First-principles data

hexagonal yttrium disilicide (+3% biaxial strain in the (0001) plane) was studied in GGA-PBEsol, where its lattice parameter along the a axis equals 4.192 Å, its cell parameter along the c axis equals 3.807 Å, its density ρ equals 4.159 g cm⁻³, its average nearest-neighbour interatomic distance equals 2.640 Å, its minimum first-shell coordination distance d_min of Y equals 3.079 Å and its maximum distance from Y to its first-shell neighbors equals 3.079 Å. In the lab, unstrained YSi2 (P6/mmm) shows a = 3.83, c = 4.14 Å (diffraction). In the lab, unstrained YSi2 (hexagonal, P6/mmm) shows a density of 4.265 g/cm³ (X-ray).
Within PBE+D3, trigonal Te (space group P3221) is found to have a minimum optical phonon frequency ω_min at the Γ point (imaginary modes negative) of 79.81 1/cm.
Within TPSS, MoNbS8W2 (space group No. 156) (remark: doubtful) is found to have a density of states N(E) averaged over approximately E_F ± 0.4 eV of 0.184 states/eV per atom.
ordered NbW0.5Mo0.5 (space group No. 10) (-1.2% biaxial strain in the (100) plane) was studied in r²SCAN, where its density of states N(E) averaged over approximately E_F ± 0.2 eV equals 0.609 states/eV per atom, its average Fermi velocity equals 6.522 10⁵ m/s, its strain energy per atom equals 3.783 meV per atom and its mean in-plane stress σ_∥ (positive = tensile) equals -2.785 GPa.